First-principles data

ordered BaPdSi₀.₅Ge₂.₅ [Amm2, no. 38], shear strain of +2.4% between the [010] and [100] directions; HISS; calculated energy band gap 0.00 eV
InGaPSb [R3m], +3.6% uniaxial strain along [0001]; v2-sregTM; calculated energy band gap 0.00 eV
ZnPt₂ScLa [I4̄m2, no. 119]; HSEsol; calculated energy band gap 0.00 eV
Al₈Au₃Ni [Pm3̄m, no. 221]; MS-B86bl; calculated energy band gap 0.00 eV
SnCs₂H₆ [Fm3̄m, no. 225]; LDA+SOC; calculated energy band gap 1.37 eV
Ga₂AlMo₃Sb₃ [Fmm2, no. 42], ε_biax = -2.4% in the (100) plane, all other strains zero; r2SCAN meta-GGA; calculated energy band gap 0.00 eV
ordered GaP₀.₂₅As₀.₂₅Sb₀.₅ [P4̄m2, no. 115], lattice parameters set to In₄PAsSb₂ values; r2SCAN meta-GGA; calculated energy band gap 0.00 eV
K₃Br₂ClF₆ [C2/m, no. 12]; HISS; calculated energy band gap 5.57 eV
Mo₂CP [P6₃/mmc, no. 194], lattice parameters set to V₂CP values; HSE06 hybrid DFT; calculated energy band gap 0.00 eV
CdKSbCl₆ [P312, no. 149], ε_biax = -3% in the (0001) plane, all other strains zero; GGA-PBEsol; calculated energy band gap 3.32 eV
HfGeO₄ [I4₁/amd, no. 141]; DSH; calculated energy band gap 7.65 eV
Pd₃Pt [Pmm2, no. 25]; HSE06 hybrid DFT (remark: doubtful); calculated energy band gap 0.00 eV
Zr4GaC2P [P-6m2]; MS-PBEl; calculated energy band gap 0.00 eV
In₄Pt₃ [R3̄m, no. 166], lattice parameters set to Rh₃In₄ values; HSE06 hybrid DFT; calculated energy band gap 0.00 eV
InNaCs₂Br₆ [Fm3̄m, no. 225]; HSE06 hybrid DFT; calculated energy band gap 3.08 eV
wurtzite InSb, ε_biax = -4.5% in the (0001) plane, all other strains zero; optB88-vdW; calculated energy band gap 0.00 eV [lab value: unstrained InSb (sphalerite, F-43m): band gap 0.17 eV (300 K, direct)]
ordered MgSe₀.₂₅Te₀.₇₅ [I4̄2m, no. 121], (001) biaxial strain, ε = -0.8%; HSE06 hybrid DFT; calculated energy band gap 3.11 eV
ordered InAs₀.₈Sb₀.₂ [R3m, no. 160]; GAM; calculated energy band gap 0.00 eV
ordered Hf₀.₅Ti₀.₅O₂ [I4₁/amd, no. 141]; DSH; calculated energy band gap 6.38 eV [lab value: Hf0.5Ti0.5O2 (orthorhombic, Pbcn): optical gap 3.42 eV (film, annealed, indirect allowed transition, XPS Hf:Ti 0.38:0.62, optical absorption)]
Sc2ZnGeO6 [R-3]; DD-RSH-CAM; calculated energy band gap 7.11 eV
Mn3Pt [Pm-3m]; HISS; calculated energy band gap 0.00 eV [lab value: Mn3Pt (cubic L1_2, Pm-3m): band gap 0 eV (metallic, no gap)]
TiZn₂O₄ [Pbam, no. 55], lattice parameters set to Zn₂HfO₄ values; r2SCAN meta-GGA; calculated energy band gap 2.48 eV [lab value: unstrained TiZn2O4 (cubic inverse spinel, Fd-3m): optical gap 3.44 eV (direct Tauc plot, phase assigned within multiphase powder, diffuse reflectance Tauc plot)]
TiAg₃F₇ [R3m, no. 160], under uniaxial strain of -1% in the [112̄0] direction; rev-vdW-DF2; calculated energy band gap 1.46 eV
BaZnO2 [Cmcm], +1% biaxial strain in the (010) plane; r2SCAN meta-GGA; calculated energy band gap 2.76 eV
SnBaF₆ [R3̄m, no. 166]; DD-RSH-CAM+SOC; calculated energy band gap 11.86 eV
GaAgY [P6̄m2, no. 187]; HSE06 hybrid DFT; calculated energy band gap 0.00 eV
ZrGeSb [P4/nmm], -1% uniaxial strain along [001]; HSE06 hybrid DFT; calculated energy band gap 0.00 eV
ordered HgSn₂Se₂.₅Te₀.₅ [P3m1, no. 156]; HSE06 hybrid DFT; calculated energy band gap 0.00 eV
ordered PbGe₃.₅Si₀.₅ [Imm2, no. 44]; HSE06 hybrid DFT; calculated energy band gap 0.00 eV
In8PAs3Sb4 [R3m]; HISS+SOC; calculated energy band gap 0.00 eV
ordered Na₀.₅Rb₀.₅TaS₂ [P3̄m1, no. 164]; HSE06 hybrid DFT; calculated energy band gap 1.22 eV
Cd₅ZnTe₆ [P31m, no. 157]; r2SCAN meta-GGA; calculated energy band gap 1.26 eV